Calculated properties

When RhRuZrSc (P4mm, No. 99) is calculated with vdW-DF3-opt2, the atomic volume is 16.8 Å^3/atom.
We ran MACE-MPA-0 (machine-learned potential) on tetragonal perovskite PbBaO3 (ε_biax = +2% in the (100) plane) and found that its atomic volume is 16.8 Å^3/atom. Experimentally, unstrained PbBaO3 (C2/m) has a volume of 15.47 Å³/atom (diffraction).
We ran DFT-PBEsol on AlAuTa2 (I4/mmm, No. 139) and found that its density of states within about 0.2 eV of the Fermi energy is 0.616 states/eV per atom, its mean Fermi velocity ⟨vF⟩ is 4.375 10⁵ m/s, its VRH shear modulus G is 54.04 GPa, its modulus of elasticity (Hill average) is 148.2 GPa, its C11 is 224.9 GPa and its C12 is 215.2 GPa.
When Al3Hg2ZnSc6 (Cmmm, No. 65) is calculated with PET-OMAD-S (machine-learned potential), the shear sound speed (polycrystalline) is 2.486 km/s and the θD^el is 307.4 K.
We ran DFT-HSE06 on ordered In0.5Ga0.5P0.25As0.75 (P3m1, No. 156) (external pressure of 6 GPa) and found that its softest optical mode frequency at q = 0 (negative if unstable) is 37.47 cm-1.
We ran DFT-r2SCAN on K3Au3H4F2 (Cm) and found that its computed minimum vertical band gap is 3.428 eV.
When Ta2Fe3Mn (R-3m) is calculated with r²SCAN+rVV10, the ΔEf is -0.11 eV/atom.
When SnCSi6 (Cm) is calculated with PET-OMAD-S (machine-learned potential), the VRH shear modulus G is 47.87 GPa, the modulus of elasticity (Hill average) is 122.0 GPa, the maximum zone-centre vibrational frequency of the computational cell is 700.0 cm-1, the Poisson's ratio (Voigt–Reuss–Hill average) is 0.274, the Vickers hardness (empirical model) is 7.228 GPa and the isotropic aggregate VP is 6.772 km/s.
When TiRuCoP2 (I-4m2) is calculated with DFT-PBEsol, the softest optical mode frequency at q = 0 (negative if unstable) is 98.63 cm-1.
When TaMoPt6 (P-6m2) is calculated with DFT-PBEsol, the density of states within about 0.2 eV of the Fermi energy is 0.548 states/eV per atom, the VRH shear modulus G is 113.5 GPa, the modulus of elasticity (Hill average) is 301.7 GPa, the C11 is 480.2 GPa, the C12 is 214.0 GPa and the C13 is 198.3 GPa.
We ran PET-OMat-S (machine-learned potential) on AgPt2Zn (I-4m2) and found that its atomic volume is 15.8 Å^3/atom.
When VGaRu2 (P4/mmm) is calculated with DFT-HSE06, the density of states within about 0.2 eV of the Fermi energy is 0.186 states/eV per atom and the mean Fermi velocity ⟨vF⟩ is 4.461 10⁵ m/s.
We ran DFT-r2SCAN on chalcopyrite InCuSe2 (I-42d, No. 122) and found that its atomic volume is 24.6 Å^3/atom. In experiments on it, the volume is 24.30 Å³/atom (293 K, diffraction).
We ran DFT-HSE06 on ordered MgSn0.5Ge0.5Se3 (R3, No. 146) and found that its computed minimum vertical band gap is 0.869 eV.
When BiAgLiNa (F-43m, No. 216) is calculated with DFT (LDA), the density of states within about 0.2 eV of the Fermi energy is 0.059 states/eV per atom.
We ran DFT-PBEsol on chalcopyrite MgSiP2 (external pressure of 0.5 GPa) (remark: without LO-TO splitting) and found that its top zone-centre optical mode is 484 cm-1.
We ran DFT-HSE06 on Rb2K2Na4Se3S (I4mm) and found that its computed bandgap energy is 3.02 eV.
We ran DFT-PBEsol on ordered Co2Ge0.5Si0.5 (P4/mmm, No. 123) and found that its atomic volume is 12.3 Å^3/atom.
When Nb2TiB4 (Immm, No. 71) is calculated with PET-OMAD-S (machine-learned potential), the atomic volume is 10.0 Å^3/atom.
We ran DFT-PBEsol on NdCsS2 (P63/mmc, No. 194) and found that its atomic volume is 29.6 Å^3/atom.
When BiAlCaO (P63mc, No. 186) is calculated with N12-SX, the computed bandgap energy is 1.60 eV.
When Al2Te3 (I41md, No. 109) is calculated with MS-B86bl, the computed minimum vertical band gap is 2.301 eV. As measured, Al2Te3 (hexagonal, P63mc) has a band gap of 2.3 eV.
When Al3Cu2Y (P6/mmm, No. 191) is calculated with PET-OMAD-S (machine-learned potential), the VRH shear modulus G is 66.96 GPa, the modulus of elasticity (Hill average) is 162.6 GPa, the C11 is 172.3 GPa, the C12 is 51.19 GPa, the C13 is 49.60 GPa and the C33 is 212.4 GPa.
When Sc2PN (P4/mmm, No. 123) (external pressure of 3 GPa) is calculated with DFT-HSE06, the softest optical mode frequency at q = 0 (negative if unstable) is -191.9 cm-1.
We ran DFT-PBEsol on ZrO2 (Pbca, No. 61) (constrained to the SnO2 lattice) (remark: without LO-TO splitting) and found that its top zone-centre optical mode is 818 cm-1. Experiment gives unstrained ZrO2 (monoclinic, P21/c) a highest zone-centre phonon of 753 cm⁻¹ (powder, Raman spectroscopy).
When Zn2GaPN4 (I-4) is calculated with DFT-PBEsol, the atomic volume is 10.6 Å^3/atom.
When SnAlSc6C2 (Fm-3m, No. 225) is calculated with DFT (LDA), the density of states within about 0.4 eV of the Fermi energy is 0.335 states/eV per atom, the VRH shear modulus G is 93.57 GPa, the modulus of elasticity (Hill average) is 220.9 GPa, the maximum zone-centre vibrational frequency of the computational cell is 555.9 cm-1, the Poisson's ratio (Voigt–Reuss–Hill average) is 0.180 and the isotropic aggregate VP is 7.552 km/s.
When Al2GaN3 (Imm2, No. 44) is calculated with DFT-HSE06, the computed bandgap energy is 4.54 eV. Measurements on Al2GaN3 (alloy, P63mc) find a band gap of 4.87 eV (film, optical transmittance and reflectance).
We ran r²SCAN+rVV10 on Al2Hg2Sr (I4/mmm, No. 139) and found that its computed bandgap energy is 0.00 eV.
When Sn2Sc2La2N (I4/mmm, No. 139) (constrained to the La2Sc2Ge2N lattice) is calculated with rSCAN, the density of states within about 0.2 eV of the Fermi energy is 0.739 states/eV per atom.
When Fe2Rh (Fd-3m) is calculated with DFT-PBEsol, the ΔEf is 0.04 eV/atom.
When PdTa (P4/nmm, No. 129) (ε_biax = +1.5% in the (001) plane) is calculated with PBEsol+SOC, the density of states within about 0.2 eV of the Fermi energy is 0.599 states/eV per atom and the mean Fermi velocity ⟨vF⟩ is 4.148 10⁵ m/s.